First-principles data

With SevenNet-l3i5+D3(BJ) (machine-learned potential), we obtain for triclinic MgCdGe2P3As (P1) a transverse acoustic velocity v_T in polycrystalline form of 2.356 km s⁻¹ and a Debye temperature from elastic wave velocities of 278.5 K.
Calculations on tetragonal SiC (P42/mnm) (-2% [100] uniaxial strain) with Tersoff (force field) yield a cell volume per atom of 10.4 A^3/atom. Experimentally, unstrained SiC (R3m) has a volume of 10.33 Å³/atom (diffraction).
Calculations on orthorhombic Ga3Al3P4Sb2 (Pmm2) with DFT (PBEsol) (remark: without LO-TO splitting) yield a highest Γ-point phonon frequency of 434 cm⁻¹.
With DFT (PBEsol), we obtain for rhombohedral B3GaAlSb5 (R3m) a cell volume per atom of 21.9 A^3/atom.
Calculations on rhombohedral Na2Li2BaP2 (R-3m) with HSE06 hybrid DFT yield a calculated bandgap energy of 1.56 eV.
With rev-vdW-DF2, we obtain for tetragonal CrNi2PtN (P4/mmm) a magnetic moment of 0.47 μB per atom.
Calculations on rhombohedral AgNaSn2Cl6 (R3) with rSCAN (remark: doubtful: it includes the strain energy of another functional's geometry) yield a formation energy of -1.20 eV/atom.
With DFT-LDA, we obtain for Cs2BaMnBr6 (P-3m1) (on the lattice of Cs2SrMnBr6) a magnetic moment of 0.50 μB per atom.
Calculations on B1 CdSe with r2SCAN meta-GGA (remark: without LO-TO splitting) yield a highest Γ-point phonon frequency of 91 cm⁻¹. In experiments on CdSe (phase not stated), the zone-centre TO phonon is 20.9 meV (mode labelled Gamma15).
Calculations on rhombohedral Sn2Cd3SSe4 (R3m) with vdW-DF2 yield a density of electronic states g(E) within roughly 0.2 eV on either side of the Fermi level of 0.082 states/eV per atom.
With MACE-MPA-0 (machine-learned potential), we obtain for monoclinic HgZnSeS (Cc) (+2.4% [010] uniaxial strain) a cell volume per atom of 25.3 A^3/atom.
With DFT (PBEsol), we obtain for tetragonal Sr2Li2CoO2S2 (I4/mmm) (+1.5% [001] uniaxial strain) a mean transverse strain ε_trans of -0.280 %.
With HSE06 hybrid DFT, we obtain for hexagonal MgW4AlC2 (P-6m2) a density of electronic states g(E) within roughly 0.2 eV on either side of the Fermi level of 0.459 states/eV per atom.
Calculations on tetragonal CdSnS2 (P4/mmm) with PET-OMat-S (machine-learned potential) (remark: doubtful: it includes the strain energy of another functional's geometry) yield a formation energy of -0.44 eV/atom.
With r2SCAN+rVV10, we obtain for orthorhombic CuNi3 (Fmmm) a density of electronic states g(E) within roughly 0.4 eV on either side of the Fermi level of 0.951 states/eV per atom, an electron spin polarization in an energy window around E_F of -66.73 % and a largest single-site spin moment (m_max) of 0.741 μ_B.
With HISS, we obtain for rhombohedral Ba2Mg3Ge (R-3m) a cell volume per atom of 30.2 A^3/atom.